DFT results

With r2SCAN, we obtain for the (010) surface plane of wurtzite-derived CdGeN₂ (10.3 Å thick layer) an electron affinity of 4.57 eV.
Calculations on Ga2Al3N4P (R3m) with HSE06 yield a DOS near EF (about ±0.4 eV) of 0.047 states/eV per atom.
Calculations on WRu₂Ni (#123) with optB86b-vdW yield a DOS near EF (about ±0.4 eV) of 0.735 states/eV per atom.
With HSE06, we obtain for LaBi₂Sb₂ (#63) (remark: doubtful: it includes the strain energy of another functional's geometry) a ΔEf of -0.50 eV/atom.
Calculations on the (112̄0) surface plane of BaSrPt₂Ga₂ (#164) (4.4 Å thick layer) with PBEsol (remark: doubtful) yield a DOS near EF (about ±0.2 eV) of 0.346 states/eV per atom.
Calculations on the (11-20) surface of PtAgBi6 (R-3) (3.5 Å film) with HSE06 (remark: doubtful) yield a vacuum work function of 4.42 eV.
Calculations on the (100) surface of Al2BAs3 (Imm2) (11.2 Å film) with LDA yield an ionization energy of 5.22 eV.
Calculations on a C_N center (site 3 of 6) in In₂Al₂N₃Sb (#6) (substituted fraction x = 1/12) with HSE06 (remark: doubtful: it includes the strain energy of another functional's geometry) yield a ΔE_sub of 1.59 eV.
With PBEsol, we obtain for a P_As⁰ center (site 1 of 2) in Nb₈As₃P₅ (#35) (32-atom supercell, referenced to the pure elements) an E_f of -0.78 eV.
With PBEsol+D3(BJ), we obtain for Bi substituting for Zn in ZnSeO3 (Pnma) (1 in 8) a net μ_spin per cell of 0.998 μ_B and a maximum local spin moment of 0.353 μ_B.
With SevenNet-0 (machine-learned potential), we obtain for the (110) surface plane of Mg₂TaN₃ (#15) (14.9 Å thick layer) a surface energy γ of 1.27 J/m^2.
With PBEsol, we obtain for the (100) surface plane of Fr₂SnI₄ (#139) (15.3 Å thick layer) an electron affinity of 3.44 eV.
With HSE06, we obtain for BaAgBiS₃ (#11) a computed band gap of 1.85 eV.
With HSE06, we obtain for a (101)-oriented film of TiHg (ca. 14 Å thick, outermost mercury exchanged for palladium) a computed band gap of 0.00 eV.
Calculations on Lu₂AuCu (#26) with PBEsol yield a DOS near EF (about ±0.4 eV) of 0.699 states/eV per atom, an isotropic shear modulus μ (Hill approximation) of 29.32 GPa, a polycrystalline Young's modulus (Hill) of 79.56 GPa, a VRH Poisson's ratio of 0.357, a vL (polycrystal) of 3.275 km/s and a vt (polycrystal) of 1.546 km/s.
With r2SCAN, we obtain for the (001) surface plane of ZrTaSi (#139) (7.3 Å thick layer) (remark: doubtful: the k-mesh, or the interpolation on it, may be too coarse) a vacuum work function of 3.05 eV.
Calculations on a V_Ga⁰ center (5-fold site) in BaPt₂Ga₂ (#129) (30-atom simulation cell) with HSE06 yield a DOS near EF (about ±0.4 eV) of 0.426 states/eV per atom.
With r²SCAN+D3(BJ), we obtain for Ni10Si2SeS3 (Amm2) a mean atomic volume of 13.1 A^3/atom.
With BEEF-vdW, we obtain for Te substituting for Se (site 3 of 4) in TaMo3S4Se4 (P1) (1 in 8) a DOS near EF (about ±0.4 eV) of 0.313 states/eV per atom.
With r²SCANh, we obtain for a neutral Br vacancy in RbGeFBr2 (P21/m) (40-atom cell) a computed largest energy gap near the Fermi level of 2.441 eV, a computed HOMO-LUMO energy gap ΔEHL of 1.950 eV, a net μ_spin per cell of 1 μ_B and a maximum local spin moment of 0.321 μ_B.
With r2SCAN, we obtain for Sc₄Pt₂CuZn (#12) a mean atomic volume of 17.6 A^3/atom.
Calculations on the (100) surface of YGa4 (Imma) (6.6 Å film) with PBEsol (remark: doubtful) yield a DOS near EF (about ±0.2 eV) of 0.388 states/eV per atom.
With LDA, we obtain for YGa (#63) a mean atomic volume of 22.4 A^3/atom. In the lab, it shows a volume of 23.79 Å³/atom (diffraction).
With PBEsol, we obtain for a Sc_Hf⁰ center in ScHfZr₂ (#123) (32-atom simulation cell) a DOS near EF (about ±0.4 eV) of 1.370 states/eV per atom.